Pt by optB86b-vdW → longitudinal acoustic velocity (vL) 4.02 km/s, shear sound velocity 1.63 km/s, Debye temperature 220 K [measured: longitudinal speed of sound 3.96 km/s (298 K), transverse speed of sound 1730 m/s (293 K), Debye temperature 229 K (calorimetric, low-temperature limit)]
L10 HgPt by r2SCAN meta-GGA → longitudinal acoustic velocity (vL) 3.35 km/s, shear sound velocity 1.37 km/s, Debye temperature 177 K [measured: HgPt (tetragonal, P4/mmm): Debye temperature 206 K (from recoil-free fraction, in two-phase HgPt/Hg2Pt sample, 199Hg Mössbauer spectroscopy)]
Heusler SnHfNi2 by r²SCAN+D4 → longitudinal acoustic velocity (vL) 4.66 km/s, shear sound velocity 2.25 km/s, Debye temperature 300 K [measured: Debye temperature 280 K (calorimetric, low-temperature specific heat)]
antifluorite PbMg2 by SCAN → longitudinal acoustic velocity (vL) 3.89 km/s, shear sound velocity 2.35 km/s, Debye temperature 260 K [measured: Debye temperature 244 K]
CsCl-type FeTi by OFR2 → longitudinal acoustic velocity (vL) 7.26 km/s, shear sound velocity 4.07 km/s, Debye temperature 576 K [measured: Debye temperature 529 K (CsCl type, Mossbauer lattice temperature from 78-295 K slope, bare Fe atom mass assumed, 57Fe Mossbauer recoil-free fraction)]
Cu3MgO6H6Cl2 (P-3m1, No. 164) by r²SCAN+U+rVV10 → longitudinal acoustic velocity (vL) 5.17 km/s, shear sound velocity 2.95 km/s, Debye temperature 438 K
rutile MnF2 by BEEF-vdW → longitudinal acoustic velocity (vL) 5.62 km/s, shear sound velocity 2.73 km/s, Debye temperature 370 K [measured: longitudinal speed of sound 5.71 km/s (rutile, polycrystal), transverse speed of sound 2.804 km/s (rutile, 298 K, isotropic Hill average from single-crystal elastic constants, resonance), Debye temperature 397.6 K (rutile, 298 K, from elastic constants, from Hill average sound velocities at room temperature, resonance)]
A15 GaV3 by RPBE → longitudinal acoustic velocity (vL) 5.67 km/s, shear sound velocity 2.46 km/s, Debye temperature 337 K [measured: Debye temperature 310 K (A15, calorimetric)]
copper indium telluride CuInTe2 (I-42d, No. 122) by DFT (PBEsol) → longitudinal acoustic velocity (vL) 3.60 km/s, shear sound velocity 1.85 km/s, Debye temperature 198 K [measured: longitudinal speed of sound 3.516 km/s (polycrystal, 295 K, ultrasonic pulse-echo), transverse speed of sound 1.85 km/s (at room temperature, by ultrasonic pulse-echo, on a polycrystal), Debye temperature 195.1 K (T to 0 K limit)]
blue bronze Mo10K3O30 by DFT (PBEsol) → longitudinal acoustic velocity (vL) 4.55 km/s, shear sound velocity 2.71 km/s, Debye temperature 322 K [measured: K0.30MoO3 (alloy, C2/m): Debye temperature 320 K (calorimetric, low-temperature specific heat)]
Ti2AlC MAX phase (P63/mmc) by r²SCAN+D4 → longitudinal acoustic velocity (vL) 8.83 km/s, shear sound velocity 5.56 km/s, Debye temperature 760 K [measured: longitudinal speed of sound 8.53 km/s (by ultrasonic pulse echo, on a polycrystal), transverse speed of sound 5.298 km/s (polycrystal, ultrasonic speeds of sound), Debye temperature 741 K (211 MAX phase, from elastic constants)]
V (Im-3m) by DFT (PBE) → longitudinal acoustic velocity (vL) 6.06 km/s, shear sound velocity 2.37 km/s, Debye temperature 330 K [measured: longitudinal speed of sound 6000 m/s (bcc), transverse speed of sound 2.78 km/s (polycrystal, 295 K, ultrasonic interferometry), Debye temperature 383 K (A2)]